DFT (r2SCAN) predicts that Ta11Cr (Cmmm) has a lattice parameter a of 4.634 Å, a cell length b of 13.88 Å, a c of 6.559 Å, a ρ of 16.08 g cm⁻³, a nearest-neighbor distance averaged over all atoms of 2.788 Å and a shortest Cr–X distance (X in the first shell) of 2.742 Å.
optB86b-vdW gives SnReS4 (C2/m) (at 6 GPa) a density of states within about 0.2 eV of the Fermi energy of 0.573 states/eV per atom and a largest local spin magnetic moment μ_spin of 0.000 μ_B.
revPBE0 predicts that Lu2ScAuO6 (P-1) has a calculated direct band gap of 4.426 eV and a median of the optical transition energies of 10.38 eV.
DFT (PBEsol) predicts that Zn2SnSiO6 (R3) has an electron band mass of 0.25 m0.
DFT (PBEsol) predicts that YMgAl4 (F-43m) has a softest optical mode frequency at q = 0 (negative if unstable) of 158.9 1/cm.
AM05 predicts that HfSi3O8 (C2/m) (remark: doubtful: it includes the strain energy of another functional's geometry) has a ΔE_f of -2.93 eV/atom.
revM06 gives rock-salt yttrium mononitride (-0.8% biaxial strain in the (110) plane) a calculated direct band gap of 3.199 eV, a strain energy per atom of 2.552 meV per atom and an average in-plane stress (tensile positive) of -3.255 GPa. When unstrained YN (Fm-3m) is measured, the smallest direct gap is 1.45 eV (powder, optical absorption edge).
HSE06+BSE predicts that corundum-type Mg4Ta2O9 (P-3c1) has a binding energy of the first direct exciton of 1.055 eV, an energy of the first bright exciton of 5.116 eV and a refractive index at λ = 589 nm from the Bethe–Salpeter equation of 1.998.